According to DFT-r2SCAN, MgCdS2 [#7] has an energy of formation of -1.18 eV per atom.

At the DFT-PBEsol level, Mg3Pt6CoNi2 [#12] shows a bulk modulus of 187 GPa.

At the B3PW91 level, Ba2PtH4 [#139] (on the lattice of Sr2PtH4) shows a computed band gap of 2.92 eV.

At the rVV10 level, Hf3PtSe8 [#164] shows a volume of 25.0 Å³ per atom.

At the DFT-PBEsol level, HgAl2PbBr4 [#12] shows an energy of formation of -0.54 eV per atom.

According to SCAN, Y2Fe4Si3Ge [Amm2] (+2.4% biaxial strain in the (001) plane, other dimensions held) has a density of states within about 0.2 eV of the Fermi level of 0.725 states/eV per atom.

At the r²SCAN+SOC level, Ga2S2Te [#9] shows a mean electron mass of 0.31 electron masses.

According to DFT-HSE06, B4AlSb3As2 [#44] (+1.5% uniaxial strain along [001]) has a density of states within about 0.2 eV of the Fermi level of 0.030 states/eV per atom, an energy relative to the unstrained cell of 1.736 meV/atom and a uniaxial stress, positive in tension of 2.194 GPa.

According to optPBE-vdW, NiPtAl2 [P4/mmm] has a volume of 13.7 Å³ per atom.

At the r²SCAN+rVV10 level, ZnSbP [#156] (remark: without LO-TO splitting) shows a top optical phonon of 213 cm⁻¹.

At the DFT-PBEsol level, GaAl4P4As [R3m] shows a bulk modulus of 83 GPa.

At the HSE03 level, TaPd2Ni [#123] (-2.4% biaxial strain in the (001) plane) shows a computed band gap of 0.00 eV.

At the DFT (LDA) level, BiTe3 [#123] (remark: without LO-TO splitting) shows a top optical phonon of 152 cm⁻¹.

Experimentally, unstrained AgZnPO4 (P21/c) has a volume of 14.08 Å³/atom (296 K, diffraction). At the DFT-PBEsol level, AgZnPO4 [#82] (+0.8% biaxial strain in the (001) plane) shows a volume of 14.1 Å³ per atom.

According to DFT-PBEsol, LaZn [#221] has a bulk modulus of 53 GPa.

At the DFT (LDA) level, Sc2NbPt6Ni3 [#12] shows a density of states within about 0.4 eV of the Fermi level of 0.507 states/eV per atom.

According to TASK, Mg2Hg3S4Se [#160] has a mean electron mass of 0.15 electron masses.

At the DFT-PBEsol level, MoPd3Se8 [R-3] shows an energy of formation of -0.32 eV per atom.

When In0.25Ga0.75N (alloy, wurtzite, P63mc) is measured, the band gap is 2.71 eV (film, spectroscopic ellipsometry). According to vdW-DF-C09, InGa3N4 [P-4m2] (+2.25% uniaxial strain along [100]) has a computed band gap of 0.81 eV.

According to sX-LDA, CSi3 [#187] (+2.25% biaxial strain in the (0001) plane) has a density of states within about 0.2 eV of the Fermi level of 0.101 states/eV per atom.

At the optB86b-vdW level, BaSrZnO2Br2 [Cm] shows a mean electron mass of 0.37 electron masses.

According to rev-vdW-DF2, SrPtSi3 [I4mm] has a volume of 18.6 Å³ per atom.

At the DD-r²SCANH level, CdGeN2 [#122] (+1.6% biaxial strain in the (001) plane, other dimensions held) shows a computed band gap of 1.88 eV.

According to DFT-HSE06, InLa2 [#139] has a density of states within about 0.2 eV of the Fermi level of 0.856 states/eV per atom and a mean Fermi velocity of 4.266 10⁵ m/s.

According to DFT-PBEsol, Lu2GaTe [#166] has a resistivity at 300 K of 35.7 μΩ cm.

At the MS0 level, Y2AuO2 [#139] shows an energy of formation of -2.82 eV per atom.

At the WC level, ScInSe3 [#11] shows a mean electron mass of 0.20 electron masses.

At the PET-OMat-S (machine-learned potential) level, Ru2Si3 [P63/mmc] shows a lowest optical phonon at the zone centre (negative if imaginary) of 94.95 cm⁻¹.

At the DFT-HSE06 level, Hf2Pd3Ag [#99] (+0.5% uniaxial strain along [001]) shows a lowest optical phonon at the zone centre (negative if imaginary) of 76.79 cm⁻¹.

According to PBEsol+DMFT, MgTi2Ir [#225] (on the lattice of MgSc2Ir) has a largest lasting moment of a d shell in the paramagnet of 0.363 μB, a largest instantaneous moment of a d shell of 1.716 μB and a mass enhancement of the quasiparticles of 1.332.

At the DFT-r2SCAN level, Ta3Mo2WB6 [#5] shows a density of states within about 0.4 eV of the Fermi level of 0.330 states/eV per atom.

At the BEEF-vdW level, WGe2 [#139] shows a volume of 15.5 Å³ per atom.